| Crystal | Symmetry | measured | Functional | Remark | Volume [Å³/atom] |
|---|---|---|---|---|---|
| CsCl-type CdTm | #221 | volume 24.21 Å³/atom (diffraction) | optB86b-vdW | - | 24.4 |
| orthorhombic La3LuSe6 | #58 | volume 26.68 Å³/atom (193 K, diffraction) | DFT-LDA | - | 25.5 |
| α-P4S3 | Pnma | volume 24.29 Å³/atom (diffraction) | revPBE | it relaxed far from the starting structure | 59.6 |
| B19 TiPd | Pmma | TiPd (Pm-3m): volume 16.08 Å³/atom (diffraction) | optB88-vdW | - | 15.6 |
| cubic calcium boride | #221 | volume 10.17 Å³/atom (diffraction) | PBE0 | - | 10.1 |
| tetragonal manganese germanium diarsenide | #122 | - | DFT-LDA | - | 21.4 |
| defect chalcopyrite zinc gallium sulfide | - | - | HSE06+D3 | - | 20.2 |
| fergusonite LaNbO4 | C2/c | volume 13.85 Å³/atom (diffraction) | GGA-PBE | - | 14.4 |
| orthorhombic Ga2Ru | #70 | - | r2SCAN+rVV10 | - | 13.9 |
| orthorhombic ZnSb | Pbca | volume 24.41 Å³/atom (diffraction) | HSEsol | - | 23.8 |
| monoclinic manganese thiophosphate | #12 | - | SCAN | - | 21.1 |
| alpha-calcium metal | - | volume 43.63 Å³/atom (299 K, diffraction) | r2SCANh | - | 43.6 |
| monoclinic B3Ba6S12Sb | #14 | volume 25.59 Å³/atom (293 K, diffraction) | HSE06+D3 | - | 24.3 |
| B11 AgZr | #129 | volume 19.85 Å³/atom (diffraction) | PET-OMATPES (a learned potential that was trained on r2SCAN), at its own relaxed structure and not DFT's | - | 20.0 |
| orthorhombic cupric sulfate | #62 | volume 11.27 Å³/atom (100 K, diffraction) | optB88-vdW | - | 11.6 |
| MgCu2-type Zn2Zr | - | volume 16.86 Å³/atom (diffraction) | DFT-LDA | - | 15.5 |
| cubic praseodymium dihydride | #225 | volume 13.80 Å³/atom (diffraction) | AM05 | - | 13.9 |
| cementite-type Pd3Si | - | - | PET-MAD (a learned potential that was trained on r2SCAN), at its own relaxed structure and not DFT's | - | 14.6 |
| Mn3B4 | Immm | volume 8.24 Å³/atom (diffraction) | HSE06 hybrid DFT | - | 9.0 |
| Cs2NaBiCl6 | Fm-3m | volume 31.87 Å³/atom (298 K, diffraction) | HSE06+D3 | - | 31.1 |
| monoclinic ClInS4Sb2 | #12 | volume 24.32 Å³/atom (293 K, diffraction) | r2SCAN+rVV10 | - | 24.3 |
| V2CAs | P63/mmc | - | GGA-PBEsol | - | 11.5 |
| orthorhombic aluminum chloride oxide | #59 | volume 16.71 Å³/atom (diffraction) | MACE-MPA-0 (a learned potential that was trained on PBE), at its own relaxed structure and not DFT's | - | 17.5 |
| hexagonal AlNTi2 | #194 | - | optB88-vdW | - | 13.2 |
| CuAs2O4 | P42/mbc | volume 14.69 Å³/atom (diffraction) | r2SCAN meta-GGA | - | 14.9 |
| L12 PbPd3 | - | volume 16.16 Å³/atom (diffraction) | rVV10 | - | 17.9 |
| cubic iron monoaluminide | #221 | volume 12.32 Å³/atom (diffraction) | RPBE | - | 12.4 |
| B2 caesium bromide | - | - | revPBE+D3 | - | 41.5 |
| marcasite FeTe2 | Pnnm | volume 21.44 Å³/atom (diffraction) | AM05 | - | 20.3 |
| monoclinic zirconium chloride | #13 | volume 27.82 Å³/atom (diffraction) | r2SCAN+rVV10 | - | 27.2 |
| orthorhombic copper(I) tetrathiophosphate | #31 | volume 17.52 Å³/atom (diffraction) | PBE+D3 | - | 16.8 |
| C15 NdPt2 | - | volume 18.98 Å³/atom (diffraction) | vdW-DF3-opt2 | - | 19.4 |